First-principles data

We ran DFT-r2SCAN on CdGa2Se2Te2 (space group #5) (with the lattice vectors of MgGa2Se2Te2) (remark: without LO-TO splitting) and found that its highest phonon wavenumber at q = 0 (without LO–TO splitting) is 237 cm⁻¹.
We ran DFT-r2SCAN on AuGaTe2 (space group #122) (uniaxial [110] strain of +2.4%) (remark: without LO-TO splitting) and found that its highest phonon wavenumber at q = 0 (without LO–TO splitting) is 195 cm⁻¹.
When B3AlP3As (space group Amm2) (at 3 GPa) is calculated with MACE-MPA-0 (machine-learned potential) (remark: without LO-TO splitting), the highest phonon wavenumber at q = 0 (without LO–TO splitting) is 553 cm⁻¹.
When Rb2CdF4 (space group #139) is calculated with DFT-PBEsol (remark: without LO-TO splitting), the highest phonon wavenumber at q = 0 (without LO–TO splitting) is 413 cm⁻¹.
When MoNiAl2 (space group #225) is calculated with DFT-PBEsol (remark: without LO-TO splitting), the highest phonon wavenumber at q = 0 (without LO–TO splitting) is 329 cm⁻¹.
In experiments on unstrained SnO2 (rutile (cassiterite), P42/mnm), the highest zone-centre phonon is 773 cm⁻¹ (Raman). When rutile SnO2 (space group P42/mnm) (-0.8% uniaxial strain along [110]) is calculated with HISS (remark: without LO-TO splitting), the highest phonon wavenumber at q = 0 (without LO–TO splitting) is 823 cm⁻¹.
We ran DFT-HSE06 on In3AlP4 (space group R3m) (on the lattice of In3AlAs4) (remark: without LO-TO splitting) and found that its highest phonon wavenumber at q = 0 (without LO–TO splitting) is 395 cm⁻¹.
We ran PET-MAD-S 1.6 (machine-learned potential) on RaIn2H6 (space group #160) (remark: without LO-TO splitting) and found that its highest phonon wavenumber at q = 0 (without LO–TO splitting) is 1686 cm⁻¹.